DFT results

1. W2TiS5Te (Cm): GFN1-xTB (tight binding) (remark: doubtful: it relaxed to a cell whose proportions differ from the given one's by over 8%) theoretical min. direct gap 0.210 eV
2. KTlBa2Br6 (#146): HSE06 theoretical min. direct gap 5.243 eV
3. Pb3Mg3SSe5 (P3m1), +3% shear strain between [0001] and [1-100]: HSE06 theoretical min. direct gap 1.402 eV, elastic strain energy 2.776 meV atom⁻¹, shearing stress 1.226 GPa
4. C14H18Au2Cl4N2 (#12), +1.5% biaxial strain in (001), no Poisson relaxation: r²SCAN+D4 theoretical min. direct gap 1.885 eV
5. thoreaulite (Ta2SnO6), at a pressure of 5 GPa: LDA theoretical min. direct gap 2.096 eV
6. SnS2, sheet, +2% biaxial strain in its plane: PBEsol theoretical min. direct gap 1.776 eV
7. SrY2F8 (#123): HSE06 theoretical min. direct gap 8.913 eV
8. TiO2 (Ama2), on the lattice of GeO2: TASK theoretical min. direct gap 5.077 eV; vs lab value: unstrained TiO2 (anatase, I41/amd): smallest direct gap = 3.5 eV
9. CdHg3Mg4S2Se6 (Cm), +1% uniaxial strain along [010]: HSE06 theoretical min. direct gap 1.172 eV, elastic strain energy 0.379 meV atom⁻¹, stress along the uniaxial loading direction (positive for tension) 0.468 GPa
10. BaSrBi4O12 (#12), (001) in-plane biaxial strain of -0.8%: DSH theoretical min. direct gap 3.831 eV
11. Cs3AuGe4 (#59), -1.5% uniaxial strain parallel to [010]: LAK theoretical min. direct gap 1.253 eV
12. MgLa2SiO6 (#148), (0001) in-plane biaxial strain of -3.6%: PBEsol0 theoretical min. direct gap 5.779 eV
13. MgZn4Se4Te (#44), (001) in-plane biaxial strain of -3.6%: PBEsol theoretical min. direct gap 1.038 eV
14. Rb2KNF6 (#225): r²SCAN+rVV10 theoretical min. direct gap 3.393 eV
15. BeHg3S4 (#215), (001) in-plane biaxial strain of -1.2%: M06-SX theoretical min. direct gap 1.711 eV
16. C8H10 (#14), at a pressure of 3 GPa: LDA theoretical min. direct gap 4.005 eV
17. Cd2HgZnS4 (#8): r²SCAN0 theoretical min. direct gap 2.571 eV
18. BClBrI (#11): PBE0 theoretical min. direct gap 5.408 eV
19. Ba4SnGe3O12 (#1), (001) in-plane biaxial strain of +1%: r²SCAN0 theoretical min. direct gap 5.824 eV
20. Cd2Hg2Se3S (#6), at the lattice parameters of Mg2Hg2Se3S: HSE06 theoretical min. direct gap 0.857 eV, median energy of optical transitions 5.595 eV
21. Mg2Zn3S5 (#119), at the lattice parameters of Mg2Cd3S5: HSE06 theoretical min. direct gap 2.982 eV
22. tetrachlorogermane (#121), at a pressure of 6 GPa: TASK theoretical min. direct gap 5.253 eV
23. BeCd5Te6 (#156), (11-20) in-plane biaxial strain of +1.2%: PBEsol theoretical min. direct gap 0.734 eV
24. NbV3O10 (#1), at a pressure of 3 GPa: HSE06 theoretical min. direct gap 3.122 eV
25. Cs2K2Mg4Sb3As (#107): r2SCAN theoretical min. direct gap 1.537 eV
26. AlGaO3 (C2/c): HSE06 theoretical min. direct gap 5.062 eV; vs lab value: AlGaO3 (alloy, R-3c): band gap = 6.45 eV (film, XPS energy-loss onset)
27. ZnSnSCl2 (#63), -1.6% uniaxial strain parallel to [001]: HSE06 theoretical min. direct gap 3.338 eV
28. La4PtO8 (#65), at the lattice parameters of La4NiO8: PBEsol theoretical min. direct gap 1.948 eV
29. CsIO3 (R3m), -2.4% biaxial strain in the (0001) plane, other dimensions held: HSE06@PBE theoretical min. direct gap 3.883 eV; vs lab value: unstrained CsIO3 (R3m): band gap = 4.2 eV (powder)
30. GaAl3BN5 (Cm): SCAN theoretical min. direct gap 4.057 eV
31. K5AgO2Se (P4/mmm), +1% uniaxial strain along [001]: HISS theoretical min. direct gap 3.365 eV, mh* (harmonic average over directions) 1.602 mₑ
32. LaAlTeSe (#6), -1.5% uniaxial strain parallel to [010]: Hartree-Fock theoretical min. direct gap 5.862 eV